According to PBE, ScTaO4 in C2/m has a me* of 0.94 m₀.
According to PBE, the (100) surface of Pb4SnSe5 in I4/mmm (6.4 Å film) (remark: doubtful: it includes the strain energy of another functional's geometry) has a surface energy per unit area of 0.47 J m-2.
At the vdW-DF2 level, an isolated sheet of cuprous sulfate (Cu2SO4) in Fddd, #70 (1 layer) shows a conduction band minimum below the vacuum level of 3.91 eV.
According to PBE, a (001)-oriented surface of IrPtSi2 in P21/m, #11 (18.3 Å film) has a surface energy per unit area of 1.84 J m-2.
According to HSE06@PBE, a (11-20)-oriented surface of InAlN2 in P3m1, #156 (9.9 Å film) has a conduction band minimum below the vacuum level of 3.98 eV.
According to MACE-MPA-0 (machine-learned potential), spinel zinc gallium oxide in Fd-3m, #227 has a V/N of 10.8 Å³ per atom.
According to PBE, a (010)-oriented surface of FeNiB2 in Amm2, #38 (4.4 Å film) has an average nearest-neighbor distance ⟨dNN⟩ of 1.932 Å, a film thickness t from the outermost nuclear positions of 2.924 Å and a minimum nearest-neighbour distance of 1.743 Å.
At the PBEsol level, N substituting for O (site 1 of 2) in Li4ZrO4 in Cmcm (12.5% N) shows a net μ_spin per cell of 1 μ_B and a max. atomic spin moment ms of 0.525 μ_B.
According to r2SCAN, neutral Ta on the vanadium site in Ti2TaVSi4 in Pmm2, #25 (32-atom cell, from the pure elements) has an energy of formation of 0.07 eV.
According to PBE, Ti2As2O in Cmcm, #63 has a V/N of 23.4 Å³ per atom.
According to PBEsol, a (101)-oriented surface of strontium iron arsenide (SrFe2As2) in I4/mmm, #139 (3.7 Å film) (remark: doubtful) has an average nearest-neighbor distance ⟨dNN⟩ of 2.435 Å, a film thickness t from the outermost nuclear positions of 3.400 Å and a minimum nearest-neighbour distance of 2.250 Å.
According to PET-OMAD-S (machine-learned potential), a neutral Ti vacancy in Zr3TiN4 in Pmmm, #47 (32-atom cell, from the pure elements) has an energy of formation of 3.27 eV.
At the PBE+D3(BJ) level, BiSbO2Br2 in Imma, #74 shows a mean interatomic distance between antimony and its 4 nearest neighbouring atoms of 2.209 Å.
According to PBEsol, a neutral Mg self-interstitial in D019 Mg3Sn (24-atom cell, Sn-rich) has an energy of formation of 1.84 eV.
At the PBE level, MgMnGe in P4/nmm, #129 shows a density of electronic states g(E) within roughly 0.4 eV on either side of the Fermi level of 0.561 states/eV per atom, an electron spin polarization in an energy window around EF of -18.64 % and a max. atomic spin moment ms of 2.219 μ_B. Experiment gives it an ordered moment of 2.9 μB (powder, for Mn, 2 K, neutron diffraction).
At the PBEsol level, a (110)-oriented surface of CuAl4 in Immm, #71 (9.0 Å film) shows a work function Φ of 3.99 eV.
According to PBE, NbAl2Ga in I-4m2 has a mass density of 5.657 g/cm³, an average nearest-neighbor distance ⟨dNN⟩ of 2.709 Å, a mean interatomic distance between gallium and its 12 nearest neighbouring atoms of 2.830 Å and a mean interatomic distance between aluminum and its 12 nearest neighbouring atoms of 2.830 Å.
At the SCAN level, an isolated sheet of In5GaTe6 shows a conduction band minimum below the vacuum level of 3.78 eV.
According to PBEsol, a (11-20)-oriented surface of MnFe2Co in P3m1, #156 (4.9 Å film) (remark: doubtful: the cells may differ in a second way, such as a distortion that only some of them made, so their differences needn't come from the stated change) has a work function Φ of 4.60 eV.
According to PBEsol, CaSc2CO2 in I4/mmm has a computed bandgap energy of 0.58 eV.
According to WC, the (111) surface of LuGa3 in Pm-3m (9.6 Å film) (remark: doubtful: it includes the strain energy of another functional's geometry) has a surface energy per unit area of 1.11 J m-2.
At the HSE06@PBE level, a (11-20)-oriented surface of WZ gallium(III) arsenide (10.1 Å film) shows a computed lowest direct bandgap of 1.689 eV. When bulk GaAs (sphalerite, F-43m) is measured, the band gap is 1.43 eV (at Γ).
At the vdW-DF2 level, nickel monosilicide (NiSi) in Pmmn, #59 shows a density of electronic states g(E) within roughly 0.2 eV on either side of the Fermi level of 0.270 states/eV per atom and a Fermi velocity averaged over the Fermi surface of 5.866 10⁵ m/s.
According to LDA, an isolated sheet of niobium(IV) selenide (NbSe2) in P63/mmc, #194 (1 layer) has a work function Φ of 5.77 eV. Experiment gives NbSe2 (P63/mmc) a work function of 5.9 eV.